Task: estimate the PET-OMAD-S (machine-learned potential) result for Ti4IrRh (P4/mmm).
Answer: C44 100.2 GPa, Poisson's ratio (Voigt–Reuss–Hill average) 0.304, longitudinal sound velocity v_l (polycrystalline) 5.402 km/s, v_t (polycrystal) 2.868 km/s and elastic Debye temperature θ_D 388.1 K

Task: estimate the HSE06 hybrid DFT result for neutral V_{Zr} in HfZr2TiO8 (C2/m) (36-atom cell).
Answer: computed largest E_g near the Fermi energy 2.195 eV, computed energy gap between occupied and unoccupied states 2.124 eV, net spin magnetic moment per cell 4 Bohr magnetons and largest atomic spin magnetic moment 1.104 Bohr magnetons

Q: What does mTASK give for a 2D form of TiSnPtS6 (R3) (2 layers)?
A: The harmonic average of the effective mass of holes over crystal directions is 0.569 m_0.

Task: estimate the PET-OMat-S (machine-learned potential) result for Nb5VIrAu (Pmm2).
Answer: E_f -0.23 eV per atom

Task: estimate the DFT (PBEsol) result for Au_{Ir} (next to 10 Ir and 2 Rh) in Ir7Rh (Fm-3m) (1 in 28).
Answer: density of states within about 0.4 eV of the Fermi energy 0.985 states/eV per atom

Task: estimate the DFT (PBEsol) result for CoCuAl(100) surface (P2_1/m) (15.4 Å film).
Answer: E_vac − E_F 4.49 eV

Q: What does r2SCAN meta-GGA give for ordered W0.8Mo0.2(100) surface (I4/m) (3.5 Å film)?
A: The density of states within about 0.2 eV of the Fermi energy is 0.798 states/eV per atom.

Task: estimate the DFT (PBEsol) result for Cs2RbKCd4Sb2As2 (P1).
Answer: E_f -0.39 eV per atom

Task: estimate the vdW-DF-cx result for Hg_{Ag} in AgNCO (P2_1/m) (1 in 8).
Answer: computed largest E_g near the Fermi energy 2.072 eV and computed energy gap between occupied and unoccupied states 0.180 eV

Q: What does DFT-LDA give for O_{F} in SrMoF6 (R-3) (16.7% O)?
A: The density of states within about 0.4 eV of the Fermi energy is 0.133 states/eV per atom, the spin polarization ratio near the Fermi energy is 30.43 %, the net spin magnetic moment per cell is 1 Bohr magnetons and the largest atomic spin magnetic moment is 0.834 Bohr magnetons.

Q: What does HISS give for neutral V_{In} (12-fold site) in Y3NiIn5 (P31m) (27-atom cell)?
A: The density of states within about 0.4 eV of the Fermi energy is 0.310 states/eV per atom.

Task: estimate the v2-sregTM result for Cu3S2Cl2 (I2_13).
Answer: computed energy gap 0.00 eV

Task: estimate the DFT (PBEsol) result for a neutral Ca vacancy in BaCaGeS4 (P21/m) (56-atom cell, from the pure elements).
Answer: energy of formation 6.64 eV

Task: estimate the r2SCAN+D4+SOC result for BaCuSF(100) surface (P4/nmm) (4.0 Å film).
Answer: computed energy gap 1.39 eV
Experiment gives bulk BaCuSF (P4/nmm) a band gap of 3.2 eV (optical measurement).

Q: What does SevenNet-l3i5 (machine-learned potential) give for ordered Sr0.25Ca0.75Cu (P3m1) (remark: without LO-TO splitting)?
A: The highest Γ-point phonon frequency is 220 cm^-1.

Q: What does HSE12 give for Nb8Sn(110) surface (I4/mmm) (13.9 Å film)?
A: The computed energy gap is 0.00 eV.

Task: estimate the DFT (PBEsol) result for the (010) surface of Sr2FeTaO6 (P21/c) (5.6 Å film) (remark: not the ground state).
Answer: largest atomic spin magnetic moment 3.571 Bohr magnetons

Q: What does r2SCAN meta-GGA give for TiTaNb(100) surface (I4mm) (4.9 Å film)?
A: The surface energy per unit area is 2.13 J m-2.

Q: What does r2SCAN meta-GGA give for neutral V_{I} (site 2 of 4) in a sheet of ordered Zr0.5Ti0.5I2 (36-atom cell)?
A: The electron affinity (EA) is 3.72 eV.

Q: What does WC give for Co_{Pt} in Pt2Si (I4/mmm) (1 in 16) (remark: doubtful: the cell's symmetry or starting geometry may have kept it from a lower structure)?
A: The density of states within about 0.4 eV of the Fermi energy is 0.422 states/eV per atom.

Task: estimate the MACE-MPA-0 (machine-learned potential) result for Pt_{Co} in ZrTaCoSi2 (I-4m2) (1 in 5).
Answer: substitution energy -0.69 eV

Task: estimate the vdW-DF2 result for CrCo5(010) surface (Cm) (4.9 Å film).
Answer: magnetic moment per atom 1.08 Bohr magnetons per atom

Q: What does mBEEF give for MgAgSb (I-4c2) (remark: doubtful: it includes the strain energy of another functional's geometry)?
A: The E_f is -0.29 eV per atom.

Q: What does r2SCAN+rVV10 give for Fe_{In} (3-fold site) in In3Se4 (R-3m) (1 in 12)?
A: The largest atomic spin magnetic moment is 3.534 Bohr magnetons.

Task: estimate the r2SCAN meta-GGA result for Mg2InBi(100) surface (Pmmn) (10.6 Å film) (remark: doubtful: the cells may differ in a second way, such as a distortion that only some of them made, so their differences needn't come from the stated change).
Answer: average nearest-neighbor distance 3.114 Å, vertical distance between the film's topmost and bottommost nuclei 8.056 Å and shortest interatomic distance d_min 3.081 Å

Task: estimate the r2SCAN meta-GGA result for Mg2RhCoSb2 (Ibam).
Answer: E_f -0.41 eV per atom

Q: What does r2SCAN meta-GGA give for a slab model of the (010) surface of LaRu2B2 (about 9 Å thick)?
A: The E_vac − E_F is 3.91 eV.

Q: What does HSE06 hybrid DFT give for Ni2SnAs (Pmmn)?
A: The density of states within about 0.4 eV of the Fermi energy is 0.332 states/eV per atom.

Q: What does r2SCAN meta-GGA give for Mn2ReCdGe2 (Cccm)?
A: The density ρ is 8.605 g/cm^3, the average nearest-neighbor distance is 2.584 Å, the a is 5.585 Å, the b-axis lattice constant is 9.700 Å, the c-axis lattice parameter is 7.891 Å and the mean interatomic distance between manganese and its 10 nearest neighbouring atoms is 2.701 Å.

Task: estimate the DFT-LDA result for Na3BaCa2Sb2Bi (Amm2).
Answer: harmonic average of the effective mass of holes over crystal directions 0.223 m_0

Task: estimate the PET-MAD-S 1.6 (machine-learned potential) result for MgYPd(001) surface (Pnma) (17.1 Å film).
Answer: surface energy per unit area 1.20 J m-2

Task: estimate the vdW-DF3-opt2 result for Sb substituting for Sn in Si5Ge4Sn (C2) (16.7% Sb) (remark: doubtful: the k-mesh, or the interpolation on it, may be too coarse).
Answer: computed largest E_g near the Fermi energy 0.335 eV